Calculated properties

Compound; Space group; Case; Functional; Result; expt.
Cs₂AuCuO₂; C2/m; -; MACE-MPA-0 (machine-learned potential); bulk elastic modulus 18 GPa; -
PbZrO3; Amm2; +1% biaxial strain in the (010) plane; DFT (PBEsol); atomic volume 15 Å^3/atom; unstrained PbZrO3 (Amm2): volume = 14.36 Å³/atom (diffraction)
YFe₃; R-3m; -2.4% biaxial strain parallel to (0001); DFT (PBE); "density of states within about 0.4 eV of the Fermi energy 1.026 states/eV per atom; electron spin polarization in an energy window around EF -15.54 %; largest atomic spin magnetic moment 2.180 Bohr magnetons; strain energy per atom 11.24 meV/atom; avg. in-plane stress (+ = tension) -5.047 GPa"; unstrained YFe3 (R-3m): ordered moment = 1.77 μB (polycrystal, for Fe, 2 K, mean over Fe sites)
Mg2Cd2Zn3Se7; R3m; -; RPBE; Debye temperature from elastic constants 226.9 K; -
GaAl₃O₆; R3; -; HSE06@PBE; computed band gap 6.7 eV; GaAl3O6 (alloy, R-3c): band gap = 7.88 eV (film, XPS energy-loss onset)
BaPbZr₂O₆; Amm2; -2% biaxial strain parallel to (100); DFT (PBEsol); atomic volume 14 Å^3/atom; -
Ru₃Pt; Pm-3m; in the Fe₃Pt lattice; DFT (PBEsol); "density of states within about 0.2 eV of the Fermi energy 0.839 states/eV per atom; ⟨vF⟩ 6.842 10⁵ m/s; Hill-averaged shear modulus GH 291.9 GPa; Hill Young's modulus EH 743.5 GPa; elastic constant C11 819.2 GPa; elastic constant C12 412.2 GPa"; -
Hf₃SnS₃Se₅; P3m1; -; LAK; CBM effective mass 0.55 m₀; -
AuMg₃; P6₃/mmc; -; PBE+D3(BJ); E_f -0.4 eV atom⁻¹; -
In₃GaP₄; Cm; -; PET-OMat-S (machine-learned potential); atomic volume 25 Å^3/atom; -
LaRu₂P₂; I4/mmm; -; LAK; atomic volume 18 Å^3/atom; -
In2B2P3As; Pmm2; +1.5% biaxial strain in the (100) plane; DFT (PBEsol); "maximum first-shell bond length around indium 2.596 Å; relative change in the (100) interplanar spacing -1.665 %"; -